| Formula | Space group | System | Functional | Remark | Result | measured |
|---|---|---|---|---|---|---|
| CaCdGeP₂ | P6₃mc, hexagonal | +2% uniaxial strain along [11-20], other dimensions held | DFT-PBE | doubtful: the gap is so narrow that the bands may be crossed or inverted | calculated smallest direct gap 0.102 eV | - |
| TlRbH₂ | P4/mmm, tetragonal | - | DFT-PBE | - | formation energy 0.2 eV per atom | - |
| Ba2ZrHfO6 | Fm-3m | - | MS2 | - | volume 15 Å³ per atom | - |
| BiSbTe₃ | - | isolated sheet | PBE+D3(BJ) | - | electron affinity 4.3 eV | - |
| HfZrN₂ | P4/mmm, tetragonal | - | MS2 | - | density of states within about 0.2 eV of the Fermi level 0.298 states/eV per atom; mean Fermi velocity 10.51 10⁵ m/s | - |
| Cs2SnI6 | Fm-3m | - | DFT-PBEsol | - | shear modulus (Hill average) 5.37 GPa; Young's modulus (Hill average) 13.87 GPa; elastic constant C11 15.30 GPa; elastic constant C12 9.02 GPa; elastic constant C44 7.69 GPa; Poisson's ratio (Hill average) 0.292 | - |
| Ca2Ti2MnO8 | C2/m | -1% biaxial strain in the (001) plane | PET-OMat-S (machine-learned potential) | - | energy relative to the unstrained cell 1.464 meV/atom; mean in-plane stress, positive in tension -1.897 GPa | - |
| ZnBi | Pbca, orthorhombic | +4.5% biaxial strain in the (001) plane | DFT-PBEsol | - | volume 27 Å³ per atom | unstrained ZnBi (P63mc): volume = 33.44 Å³/atom (diffraction) |
| Cd2SeTe | P3m1 | +3% biaxial strain in the (0001) plane | DFT-PBE | - | mean in-plane stress, positive in tension 1.907 GPa | - |
| TaWC | P3m1, trigonal | - | DFT-PBEsol | - | volume 13 Å³ per atom | - |
| Ba₂BiTaO₆ | Pmm2, orthorhombic | +3% biaxial strain in the (001) plane | DFT-PBE | - | lattice constant a 4.201 Å; lattice constant b 8.282 Å; lattice constant c 5.285 Å; density 6.868 g/cm³; mean distance to the nearest neighbour 2.141 Å; shortest distance from Bi to its first shell of neighbours 2.174 Å | - |
| In₂SeS | P6̄m2, hexagonal | - | GW (G0W0@PBE) | - | calculated band gap 1.1 eV | - |
| MgAl₇ | R3̄m, rhombohedral | on the lattice of GaAl7 | DFT (LDA) | - | density of states at the Fermi level 0.373 states/eV per atom | - |
| Ga₃PBiSb | Imm2, orthorhombic | - | PET-OMat-S (machine-learned potential) | - | shear modulus (Hill average) 28.09 GPa; Young's modulus (Hill average) 70.31 GPa | - |
| YSc2GaN4 | Cm | at 12 GPa | DFT-PBEsol | - | lattice constant a 10.29 Å; lattice constant b 3.133 Å; lattice constant c 5.531 Å; density 5.736 g/cm³; mean distance to the nearest neighbour 2.143 Å; shortest distance from Sc to its first shell of neighbours 2.126 Å | - |
| Cd₂PbSnS₄ | Cmmm, orthorhombic | - | PET-OMAD-S (machine-learned potential) | - | shear modulus (Hill average) 25.64 GPa; Young's modulus (Hill average) 67.80 GPa; Poisson's ratio (Hill average) 0.322; longitudinal speed of sound in a polycrystal 3.917 km/s; transverse speed of sound in a polycrystal 2.007 km/s; elastic Debye temperature 238.3 K | - |